First-principles data

HfZrLi2 [P4mm] (on the lattice of HfZrAg2) was studied in DFT-PBEsol, where its wavenumber of the lowest-lying optical phonon at the Brillouin zone centre (negative if imaginary) equals 133.3 1/cm. Within rVV10, ZrSe5 [Cmcm] is found to have a V/N of 27 Å^3/atom. Ni2PdCo [R3m] (+2.4% biaxial strain in the (0001) plane) was studied in LDA+SOC, where its density of states within about 0.2 eV of the Fermi energy equals 1.367 states/eV per atom, its max. atomic spin moment m_s equals 1.761 Bohr magnetons and its largest absolute orbital contribution to an atom's magnetic moment equals 0.095 Bohr magnetons. Within DFT-r2SCAN, TiHfSi [I4/mmm] is found to have a room-temperature resistivity of 34 micro-ohm cm. Within DFT-r2SCAN, Hf2TiSiO8 [Cmm2] is found to have a wavenumber of the lowest-lying optical phonon at the Brillouin zone centre (negative if imaginary) of 57.63 1/cm, an average lattice thermal conductivity at 300 K of 4.662 W m⁻¹ K⁻¹ and a lattice thermal conductivity (κ_xx + κ_yy + κ_zz)/3 at 300 K with one isotope per element of 4.668 W m⁻¹ K⁻¹. beta-Sn [I41/amd] was studied in DFT-r2SCAN, where its ab-plane electron-phonon resistivity at 300 K equals 9.380 micro-ohm cm, its c-axis electron-phonon resistivity at 300 K equals 15.99 micro-ohm cm, its λ_e-ph equals 0.787 and its mean free path of electrons at 300 K equals 8.647 nm. As measured, it has a resistivity of 9.9 μΩ cm (β, single crystal, in the basal plane, 298 K), a resistivity of 13.3 μΩ cm (tetragonal, along c, 298 K) and an electron–phonon coupling constant of 0.72 (inversion of superconducting tunnelling spectra). Within DFT-HSE06, MgCa2N2 [C2/m] (-1% biaxial strain in the (001) plane) is found to have a theoretical bandgap of 1.2 eV. ilmenite-type magnesium metagermanate [R-3] (-1% uniaxial strain along [0001]) was studied in DFT-r2SCAN, where its lattice parameter a equals 4.951 Å, its c-axis lattice parameter equals 13.61 Å, its D_calc equals 4.998 g cm⁻³, its average nearest-neighbor distance ⟨d_NN⟩ equals 1.892 Å, its smallest first-neighbour distance of oxygen equals 1.861 Å and its longest O–X distance (X = first-shell neighbor) equals 2.166 Å. As measured, unstrained MgGeO3 (R-3) has a = 4.938, c = 13.743 Å (diffraction). As measured, unstrained MgGeO3 (ilmenite, R-3) has a density of 4.97 g/cm³. ordered BaSn0.5Ge0.5 [Amm2] (+2.25% biaxial strain in the (001) plane) was studied in DFT-PBEsol, where its theoretical bandgap equals 0.0 eV. ordered ZnSe0.5Te0.5 [R3m] (+3% biaxial strain in the (0001) plane) was studied in Stillinger-Weber (force field), where its E(ε) − E(0) equals 18.68 meV atom⁻¹ and its mean in-plane stress (negative in compression) equals 3.583 GPa. NaAg2ScCl6 [R-3] was studied in DFT-PBEsol, where its mean electronic dielectric constant ε_∞ equals 3.894, its mean long-wavelength refractive index equals 1.974 and its Δn (n_e − n_o) equals 0.029. Within PET-OMat-S+D3(BJ) (machine-learned potential), HfZnN2 [P3m1] is found to have a V/N of 12 Å^3/atom. Within PET-MAD-S 1.6 (machine-learned potential), Rh2AgSn [Fm-3m] is found to have a K_0 of 140 GPa. TaWVO6 [P42nm] was studied in HLE17 (remark: not the ground state), where its net magnetization equals 0.3 μB/atom. Within PBEsol+D3(BJ), cadmium oxide (CdO) [Fm-3m] is found to have a density of states within about 0.2 eV of the Fermi energy of 0.220 states/eV per atom and an average Fermi velocity of 2.417 10⁵ m/s. V4Nb2N3 [C2] was studied in DFT-r2SCAN (remark: without LO-TO splitting), where its maximum zone-center phonon frequency (no LO-TO splitting) equals 706 1/cm. Within DFT-PBEsol, In3Cu3Pd2 [P-62m] is found to have a wavenumber of the lowest-lying optical phonon at the Brillouin zone centre (negative if imaginary) of 56.95 1/cm. Within DFT-PBEsol, Be4Si3CN8 [C2] (-3.6% uniaxial strain along [001], other dimensions held) is found to have a wavenumber of the lowest-lying optical phonon at the Brillouin zone centre (negative if imaginary) of 180.6 1/cm, a mean electronic dielectric constant ε_∞ of 4.574 and a mean long-wavelength refractive index of 2.139. Within DFT (LDA), omega-phase titanium (-0.75% uniaxial strain along [0001]) is found to have a wavenumber of the lowest-lying optical phonon at the Brillouin zone centre (negative if imaginary) of 139.3 1/cm. Al5Ag3 [Fmm2] was studied in DFT (LDA) (remark: doubtful), where its density of states within about 0.2 eV of the Fermi energy equals 0.354 states/eV per atom. Zr3MgP [Pm-3m] was studied in DFT (LDA), where its K_0 equals 105 GPa. PbSn2Ca3Se6 [C2/m] was studied in r²SCAN+SOC, where its V/N equals 27 Å^3/atom. ordered Hf0.5Ti0.5Al [P4/mmm] was studied in PET-MAD-S 1.6 (machine-learned potential), where its formation energy equals -0.4 eV/atom. Within DFT-HSE06, ZnInF6 [R-3] (+3.6% shear strain between [0001] and [1-100]) is found to have a theoretical bandgap of 0.0 eV. Within DFT-HSE06, HgAg2GeS3Te [Cm] (+1.5% biaxial strain in the (001) plane) is found to have a V/N of 26 Å^3/atom. BaFBr [Pnma] was studied in DFT-HSE06, where its theoretical bandgap equals 6.0 eV. Measurements on BaFBr (P4/nmm) find a band gap of 8.3 eV (excitation spectrum threshold). strontium metatantalate (SrTa2O6) [C2/m] was studied in DFT-PBEsol, where its V/N equals 15 Å^3/atom. In the lab, SrTa2O6 (Pnma) shows a volume of 13.12 Å³/atom (diffraction). Within DFT (LDA), tetradymite-type Sb2SeTe2 (+2.25% shear strain between [1-100] and [0001]) is found to have a wavenumber of the lowest-lying optical phonon at the Brillouin zone centre (negative if imaginary) of 48.37 1/cm. Within DFT-HSE06, Y2SbTe [P4/mmm] (on the lattice of In2SbTe) is found to have a theoretical bandgap of 0.0 eV. Cu2InAlOSe3 [P1] was studied in DFT-PBEsol, where its formation energy equals -0.7 eV/atom. Within DFT-r2SCAN, RuMnP4 [P2/m] is found to have a net magnetization of 0.3 μB/atom. TlAgSe2 [R-3m] (-1.2% biaxial strain in the (11-20) plane) was studied in mBEEF, where its density of states within about 0.2 eV of the Fermi energy equals 0.612 states/eV per atom, its average Fermi velocity equals 4.950 10⁵ m/s, its E(ε) − E(0) equals 1.682 meV atom⁻¹ and its mean in-plane stress (negative in compression) equals -0.958 GPa.